Simulation summary

Calculations on 1100 °C-grown WSe2 + 20% WS2 alloy (anion share 0.8, Ta dopant at 10^20.61 atoms/cm³) with VASP (PBEsol with hybrid band edges) yield a log₁₀ of the free-hole density n_h in cm⁻³ of 20.61, an E_A − E_V of 0.167 eV and a chemical potential excess over saturation of -0.0333 eV.

As measured, MgAs4 (P41212) has a formation enthalpy of -126 kJ/mol (298 K). With r2SCAN meta-GGA, we obtain for MgAs4 in P4_12_12 a heat of formation of -0.30 eV/atom.

As measured, Li3N (P6/mmm) has a volume of 11.36 Å³/atom (diffraction). Calculations on β-lithium nitride with r2SCAN meta-GGA yield an average volume per atom of 8.4 Å³/atom.

In the lab, Co2Al9 (P21/c) shows a formation enthalpy of -330 kJ/mol, or -0.31 eV/atom. Calculations on Co2Al9 in P21/c with r2SCAN meta-GGA yield a heat of formation of -0.28 eV/atom.

With RPBE, we obtain for the iridium sandwich structure with Pt3Au on top and Pd(111) as the substrate a lowest exchange energy E_ex with the second layer of 0.48 eV and a U_diss of 1.35 V.

Calculations on BaSnI in P-3m1 with r2SCAN+rVV10 yield a density ρ of 5.01 g cm⁻³, a signed distance to the hull of all other phases (positive above) of 81 meV per atom, a cohesive energy of 3.68 eV/atom and a N(E_F) of 0.03 per eV per atom.

Calculations on hafnium oxysulfide in P2_13 with r2SCAN meta-GGA yield a shear modulus μ of 65 GPa and an elastic modulus of 170 GPa.

Calculations on CAN-type SiO2 at 360 K and 1 bar with PBE-D3(BJ) yield an E_rel (referenced to the quartz form) of 10.4 kJ/mol per T.

Experiment gives AgBiP2S6 (P-1) a band gap of 1.7 eV (powder, 295 K, diffuse reflectance). With HSE06+D3, we obtain for AgBiP2S6 in P-1 a theoretical lowest direct bandgap of 2.17 eV, a density ρ of 4.58 g cm⁻³ and a signed distance to the hull of all other phases (positive above) of -17 meV per atom.

With DFT (PBE), we obtain for Ba2Pt in Pnnm a net magnetic moment μ of 0.00 μB/atom.

With r2SCAN meta-GGA, we obtain for LaOSe in Cmce a theoretical lowest direct bandgap of 1.73 eV.

Calculations on LaRu3B2 in P6/mmm with r2SCAN meta-GGA yield a heat of formation of -0.45 eV/atom.

With r2SCAN+rVV10, we obtain for CsTlF2(001) in P2_1/m a surface formation energy of 0.20 J/m2.

With r2SCAN+rVV10, we obtain for KZn4P3 in R-3m a density ρ of 4.16 g cm⁻³, a signed distance to the hull of all other phases (positive above) of -3 meV per atom and a cohesive energy of 2.68 eV/atom.

Calculations on La3Mg3Ni2Au(11-20) in P-62m (no spin) with r2SCAN meta-GGA yield a surface formation energy of 0.89 J/m2.

Calculations on B(iPr)(N(C)CC(F)(F)F)2, 450 °C with our DFT code (PBE-D3) yield a reaction energy on the oxide surface of -0.56 eV, a log₁₀ of the oxide selectivity S_oxide of 2.35, a log10 hole-coating exposure (Pa·s) of 7.54 and a common logarithm of the covered fraction of the less reactive surface of -1.87.

With r2SCAN+rVV10, we obtain for the (0001) surface of LiBC in P63/mmc (another cut) (remark: may be polar) a surface formation energy of 2.25 J/m2.

Calculations on Rb2GeTeO6 in R3 with r2SCAN meta-GGA yield a self-trapping energy for holes of 1.16 eV and a self-trapped hole level depth of 2.91 eV.

With HSE06 hybrid DFT, we obtain for Ba3Ag4S5 in P-1 a theoretical band gap of 1.80 eV.

Calculations on HfFeSb in F-43m with r2SCAN meta-GGA yield a net magnetic moment μ of 0.33 μB/atom.

Calculations on a cubic (3C) GaN layer with a thickness of 10 µm and a doping density of 7 × 10¹⁵ cm⁻³ with PBE electron-phonon scattering with PBE bands corrected to HSE06, in an energy-diffusion equation yield a drift velocity of electrons at breakdown of 1.10 10⁷ cm/s.

With r2SCAN meta-GGA, we obtain for U2Sb3As in P-4m2 a density ρ of 9.57 g cm⁻³, a signed distance to the hull of all other phases (positive above) of 103 meV per atom, a cohesive energy of 4.15 eV/atom and a N(E_F) of 0.53 per eV per atom.

As measured, Na4OI2 (I4/mmm) has a volume of 24.67 Å³/atom (diffraction). With r2SCAN+rVV10, we obtain for Na4OI2 in I4/mmm an average volume per atom of 23.9 Å³/atom.

With r2SCAN meta-GGA, we obtain for CsPaO3 in Pm-3m a heat of formation of -3.30 eV/atom.